Compound; Space group; Case; Theory; Mean atomic volume [Å³/atom]; expt.
3R-MoS2; -; under biaxial strain of +1.5% in the (0001) plane; r2SCAN+rVV10; 18.4; unstrained MoS2 (R3m): volume 17.68 Å³/atom (diffraction)
CsKNiF6; No. 216; -; PBEsol; 17.4; -
Si4GeSn3; Cm; -; PBE; 26.2; -
KGaSe2; No. 122; under biaxial strain of +0.8% in the (001) plane; PBEsol; 28.5; -
B2 TiRu; No. 221; under biaxial strain of -1.6% in the (001) plane; PBE; 14.3; unstrained TiRu (Pm-3m): volume 14.42 Å³/atom (diffraction)
ZrHfCu2; No. 51; at 4 GPa; PBE; 16.9; -
InAlPSb; No. 25; uniaxial strain ∥ [001]: -2%; PBEsol; 26.8; -
Eu2CrC2; No. 62; -; PBE+U; 19.5; -
Y3Ag2HgMg3; Amm2; -; PET-OMAD-S (machine-learned potential); 22.8; -
Sn3Ge2C9; R3m; -; rev-vdW-DF2; 12.0; -
Ru7Pt; Im-3m; -; PBEsol; 14.0; -
Al4HfNbC5; No. 160; -; PBEsol; 11.4; -
PdNiSi2; No. 6; -; PBE; 13.7; -
BiSbSe3; R3m; -; PET-OMAD-S+D3(BJ) (machine-learned potential); 25.7; -
In2PSb; No. 160; -; PBE; 31.3; -
BaCa2Ti3O9; No. 65; -; revPBE; 12.4; -